Calculations on Mn3VP4O16 [Pm] with r2SCAN yield a largest spin moment on one atom of 4.380 μB.
Calculations on Ni2Na2CS [P4mm] (+1% equibiaxial strain in (001)) with PBEsol yield a volume of 17.2 Å³ per atom.
With PBE, we obtain for ordered LiCl0.5Br0.5 [R-3m] (+0.75% shear deformation between [1-100] and [0001]) a lowest optical phonon at the zone centre (negative if imaginary) of 80.15 cm⁻¹, a mean electronic relative permittivity of 3.198 and a long-wavelength refractive index (mean over directions) of 1.788.
Calculations on Mo3SSe5 [P3m1] with optB88-vdW yield a volume of 20.8 Å³ per atom.
Calculations on ferroelectric lithium tantalate (-1.5% equibiaxial strain in (0001)) with PET-OMat-S (machine-learned potential) yield a volume of 10.6 Å³ per atom. In experiments on unstrained LiTaO3 (R3c), the volume is 10.56 Å³/atom (diffraction).
With r2SCAN, we obtain for CsCl-type rubidium bromide (uniaxial strain ∥ [110]: +2.25%, transverse dimensions constant) an energy relative to the unstrained cell of 1.450 meV/atom and a uniaxial stress, positive in tension of 0.604 GPa.
With r2SCAN, we obtain for manganese niobate (MnNb2O6) [P42/mnm] a largest spin moment on one atom of 4.375 μB.
With SevenNet-0 (machine-learned potential), we obtain for Sn3STe2 [P-3m1] (+2% uniaxial strain parallel to [0001]) a lowest optical phonon at the zone centre (negative if imaginary) of -64.15 cm⁻¹.
Calculations on ordered Ga0.5Al0.5P [Cm] (-1.2% uniaxial strain parallel to [010]) with PBEsol+D3(BJ) (remark: doubtful: the k-points may have missed a band edge, or a crossing of bands) yield a mean electron effective mass of 0.34 electron masses.
With r²SCAN+rVV10, we obtain for a freestanding sheet of ZnSn3O4 (biaxial strain ε∥ = +3%) (remark: doubtful) an ionization potential of 5.50 eV.
With PBEsol, we obtain for W3NbCN3 [P3m1] a lattice constant a of 2.891 Å, a lattice constant c of 11.41 Å, a density of 14.05 g/cm³ and a mean distance to the nearest neighbour of 2.177 Å.
With SevenNet-0 (machine-learned potential), we obtain for SnCuIn2 [P-3m1] (remark: doubtful: it relaxed to a cell whose proportions differ from the given one's by over 8%) a formation energy of 0.08 eV per atom.
With GW (G₀W₀@PBE), we obtain for hexagonal lanthanum bromide (+2.4% equibiaxial strain in (0001)) a computed smallest direct gap of 5.970 eV. As measured, unstrained LaBr3 (P63/m) has a band gap of 5.9 eV.
Calculations on Ge3Si7 [Imm2] (at 2 GPa) with PBEsol yield a longest distance from Si to its first shell of neighbours of 2.377 Å and a change in volume of -2.181 %.
Calculations on Al3Zr2C4 [P63/mmc] with WC yield a density of states within about 0.4 eV of the Fermi level of 0.113 states/eV per atom.
Calculations on rubidium iodide (RbI) [Pm-3m] (in the unit cell of KI) with r²SCANh yield a computed band gap of 5.12 eV. Experimentally, unstrained RbI (rocksalt, Fm-3m) has a band gap of 6.1 eV.
With SCAN, we obtain for ordered W1.5Mo0.5Ru [Amm2] (pressure: 16 GPa) a volume of 14.3 Å³ per atom.
With PBE, we obtain for GaBP2 [R3m] (-1% biaxial strain in the (0001) plane) a computed smallest direct gap of 1.240 eV.
With PBE+U, we obtain for cubic perovskite lead metastannate a computed band gap of 1.01 eV. Experiment gives PbSnO3 (Fd-3m) a band gap of 2.8 eV (powder, UV-vis diffuse reflectance).
With PBEsol, we obtain for CoVSi [F-43m] a volume of 12.9 Å³ per atom. Experimentally, CoVSi (Pnma) has a volume of 12.23 Å³/atom (293 K, diffraction).
Calculations on sodium bismuthate (NaBiO3) [R3c] (in the unit cell of NaNbO3) with LDA (remark: doubtful) yield a mean distance to the nearest neighbour of 2.044 Å and a mean distance from the Bi site to its 6 nearest neighbours of 2.058 Å.
Calculations on NiFeB2 [Amm2] (+1.2% uniaxial strain parallel to [010]) with PBE yield a net magnetic moment of 0.28 μB per atom.
Calculations on BiZn2Br [R3m] with PBE+D3(BJ) (remark: doubtful) yield a mean Fermi velocity of 3.545 10⁵ m/s.
Calculations on MoHfN2 [P-6m2] (+1.6% uniaxial strain parallel to [1-100]) with PBE yield a density of states within about 0.2 eV of the Fermi level of 0.444 states/eV per atom.
With TPSS, we obtain for Sr2TiRuO6 [I4/m] a net magnetic moment of 0.20 μB per atom.
With HSE06@PBE, we obtain for SrMgOS [R3m] (at 8 GPa) a computed smallest direct gap of 3.534 eV.
Calculations on ordered SnS1.25Se0.75 [P3m1] ((0001) biaxial strain, ε∥ = +2.4%, ε⊥ = 0) with PBE+D3(BJ) yield a mean distance to the nearest neighbour of 2.654 Å, a shortest distance from Se to its first shell of neighbours of 2.720 Å and a longest distance from Se to its first shell of neighbours of 2.726 Å.
Calculations on α-cesium lead bromide (+0.75% equibiaxial strain in (001)) with HSE06@PBE yield a computed smallest direct gap of 1.931 eV.
With PBEsol, we obtain for ZnCd5S6 [P3m1] (remark: without LO-TO splitting) a highest zone-center phonon frequency of 321 cm⁻¹.
Calculations on PdNiGe [P4/nmm] with PBE (remark: doubtful: it includes the strain energy of another functional's geometry) yield a formation energy of -0.40 eV per atom.
Calculations on tantalum phosphide (TaP) [P-6m2] with PW91 yield a density of states within about 0.2 eV of the Fermi level of 0.145 states/eV per atom.
Calculations on AlIn2N3 [Cmcm] with LDA yield a computed smallest direct gap of 0.571 eV.